Simulation summary

Within DFT (r2SCAN), GdFe4B (#191) is found to have a total magnetic moment per atom of 0.2 μB per atom.
CaHf(BO3)2 (R-3) was studied in DFT (r2SCAN), where its total magnetic moment per atom equals 0.0 μB per atom.
ThMgPb (I4/mmm) was studied in DFT (r2SCAN), where its total magnetic moment per atom equals 0.0 μB per atom.
Within rev-vdW-DF2, 1T-ZrTe2 (P-3m1) is found to have a total magnetic moment per atom of 0.0 μB per atom.
Within DFT (r2SCAN), Ni2GaS3 (#62) is found to have a total magnetic moment per atom of 0.0 μB per atom.
NdCoC2 (#9) was studied in DFT (r2SCAN) (remark: 4f moments left out; the magnetic order is undecided), where its total magnetic moment per atom equals 0.0 μB per atom.
Within DFT (r2SCAN), Zr4TiN4 (C2/m) is found to have a total magnetic moment per atom of 0.0 μB per atom.
Within DFT (r2SCAN), tantalum(II) oxide (TaO) (#221) is found to have a total magnetic moment per atom of 0.0 μB per atom.
Na2Ni(CN)4·3H2O (#2) was studied in DFT (r2SCAN), where its total magnetic moment per atom equals 0.0 μB per atom.
Within DFT-PBEsol, CaAl4 (I4/mmm) is found to have a total magnetic moment per atom of 0.0 μB per atom.
Mn2Mo3O8 (P63mc) was studied in r2SCAN+U, where its total magnetic moment per atom equals 0.0 μB per atom.
V2OsC (#194) was studied in DFT (r2SCAN), where its total magnetic moment per atom equals 0.0 μB per atom.
Within HSE06+D3, CdI2-type silicon(IV) sulfide is found to have a total magnetic moment per atom of 0.0 μB per atom.
Sr2ZnP2 (#72) was studied in DFT (r2SCAN), where its total magnetic moment per atom equals 0.0 μB per atom.
B20 chromium monogermanide (#198) was studied in DFT-PBEsol, where its total magnetic moment per atom equals 0.4 μB per atom.
ScHf2Sb (#82) was studied in DFT (r2SCAN), where its total magnetic moment per atom equals 0.0 μB per atom.
Sc7Al8TaF48 (#2) was studied in DFT (r2SCAN) (remark: the magnetic order is undecided), where its total magnetic moment per atom equals 0.0 μB per atom.
TlAs (P4/nmm) was studied in r2SCAN+rVV10, where its total magnetic moment per atom equals 0.0 μB per atom.
Li3FeO3 (#62) was studied in r2SCAN+U, where its total magnetic moment per atom equals 0.0 μB per atom.
Experiment gives U3Fe2Ge7 (Cmmm) a net moment of 0.275 μB/atom (at 2 K, by magnetisation measurements, on a single crystal). Within DFT (r2SCAN), U3Fe2Ge7 (Cmmm) is found to have a total magnetic moment per atom of 0.4 μB per atom.
ferrous perrhenate (FeRe2O8) (#12) was studied in DFT (r2SCAN) (remark: the magnetic order is undecided), where its total magnetic moment per atom equals 0.4 μB per atom.
Ba3W2O9 (#166) was studied in DFT (r2SCAN), where its total magnetic moment per atom equals 0.0 μB per atom.
Rh2Sn (#62) was studied in DFT-PBEsol, where its total magnetic moment per atom equals 0.0 μB per atom.
Within r2SCAN+rVV10, ZrTaN2 (#123) is found to have a total magnetic moment per atom of 0.0 μB per atom.
Ta24W7Cu (#225) was studied in DFT (r2SCAN), where its total magnetic moment per atom equals 0.0 μB per atom.
BaCdCl4 (#88) was studied in r2SCAN+rVV10, where its total magnetic moment per atom equals 0.0 μB per atom.
Within r2SCAN+rVV10, Y3ThAs4 (Cmmm) is found to have a total magnetic moment per atom of 0.0 μB per atom.
In4As3Se (Pm-3m) was studied in r2SCAN+rVV10, where its total magnetic moment per atom equals 0.0 μB per atom.
Within DFT (r2SCAN), VMoO2 (R-3m) is found to have a total magnetic moment per atom of 0.0 μB per atom.
Within HSE06+D3, ZnBeC8O8N12H20Cl4 (#2) is found to have a total magnetic moment per atom of 0.0 μB per atom.
Be7CdSn8Sb16 (I-4) was studied in HSEsol, where its total magnetic moment per atom equals 0.0 μB per atom.
Na3La9O3(BO3)8 (#189) was studied in DFT (r2SCAN), where its total magnetic moment per atom equals 0.0 μB per atom.